First-principles data

Q: What does SOGGA11-X give for InGa2Al3As6 (space group P3m1)?
A: The computed direct band gap is 3.120 eV.

Q: What does GGA-PBEsol give for Cd5SSeTe3 (space group Cm, monoclinic) (+4.5% isotropic strain within the (001) plane)?
A: The computed direct band gap is 0.342 eV.

Q: What does DD-RSH-CAM give for BaSrScNbO6 (space group R3, rhombohedral)?
A: The computed direct band gap is 5.415 eV.

Task: estimate the r2SCANh result for C8H26Al2N4 (space group P-1, triclinic).
Answer: computed direct band gap 4.978 eV

Q: What does HSE06+D3(BJ) give for C29H23OP (space group Cc, monoclinic) (under 0.5 GPa pressure) (remark: doubtful: the cell isn't fully relaxed)?
A: The computed direct band gap is 4.515 eV.

Q: What does revPBE0 give for Ac2HfN2Se2 (space group I4/mmm, tetragonal) (using the Ac2HfN2S2 cell parameters)?
A: The computed direct band gap is 2.694 eV and the median optical transition energy E_med is 7.480 eV.

Task: estimate the HSE06+D3(BJ) result for Sb8Se5STe6 (space group Cm, monoclinic).
Answer: computed direct band gap 0.638 eV

In experiments on LiTaO3 (R3c), the smallest direct gap is 4.9 eV (298 K).
Q: What does HSE give for LiTaO3 (space group R-3c)?
A: The computed direct band gap is 4.891 eV.

As measured, In0.8Ga0.2N (alloy, P63mc) has a band gap of 0.98 eV (film, 10 K, photoluminescence).
Q: What does HSE give for ordered In0.8Ga0.2N (space group I4/m, tetragonal) (+1.6% [100] uniaxial strain, lateral dimensions fixed)?
A: The computed direct band gap is 1.958 eV, the E(ε) − E(0) is 2.744 meV per atom and the tension-positive uniaxial stress is 4.926 GPa.

Q: What does LAK give for CdPb4S5 (space group I4/mmm) (+2% uniaxial strain along [100], other dimensions held)?
A: The computed direct band gap is 1.495 eV.

Q: What does DD-PBE0 give for PNO2F6 (space group C2/m, monoclinic) (under 1 GPa pressure)?
A: The computed direct band gap is 9.847 eV.

Q: What does HSE give for CdHg3Zn4Se8 (space group P3m1, trigonal) (using the CdHg3Zn4S8 cell parameters)?
A: The computed direct band gap is 0.944 eV.